DFT results

compound	space group	system	observed	functional	calculated band gap [eV]
Kr	Fm-3m	under 1 GPa pressure	Kr (solid) at ambient pressure: band gap = 11.6 eV (ionization to conduction band bottom)	HSE06+D3	8.76
Sn3AuNi3	Cm	-	-	PBEsol	0.00
Bi4HgZnRb4Cs4	C2/m	under 0.5 GPa pressure	-	HSE06	0.92
2H-TaSe2	P63/mmc	+2.4% uniaxial strain along [1-100]	unstrained TaSe2 (2H, P63/mmc): band gap = 0 eV (a metal, no gap)	r²SCAN+D3(BJ)	0.00
PdPtSi2	P4/mmm	-	-	PBEsol	0.00
Ta2O5	C2/m	+1.2% uniaxial strain along [100]	unstrained Ta2O5 (Amm2): band gap = 4.0 eV (powder, diffuse reflectance)	HSE06	4.61
AlK3F6	I4/m	-	-	GW (G₀W₀@HSE06)	11.20
ordered Zr0.25Ti0.75O2	Pm	+1.2% uniaxial strain parallel to [010]	-	HSE06	4.12